Calculated properties

GeSb2Te4 in I-4m2 (under 2 GPa) was studied in DFT (LDA), where its cell volume per atom equals 29.1 A^3/atom.
Within DFT-PBEsol, Sn3Ge5 in Cm (+2.25% shear strain between [010] and [100]) is found to have an average DOS within approximately ±0.2 eV of the Fermi level of 0.157 states/eV per atom.
Fe3CoNi8 in Pmmm was studied in DFT (r2SCAN), where its net magnetic moment μ equals 1.37 μB/atom.
Si4Ge3C in P-43m was studied in RPBE, where its cell volume per atom equals 18.7 A^3/atom.
Within DFT (r2SCAN), MgZn5O6 in P3m1 is found to have a calculated minimum direct band gap of 1.495 eV.
ReSSe in P-1 was studied in PBE+D3(BJ), where its calculated band gap equals 1.09 eV. Experimentally, ReSSe (alloy, P-1) has an optical gap of 1.39 eV (exciton peak in optical absorption).
ordered Cd0.5Zn0.5S in P3m1 ((10-10) in-plane biaxial strain of +1.2%) was studied in PET-OMat-S (machine-learned potential), where its cell volume per atom equals 23.4 A^3/atom.
Within DFT-PBEsol, Cu3Au-type ZnPt3 is found to have an enthalpy of formation of -0.32 eV/atom.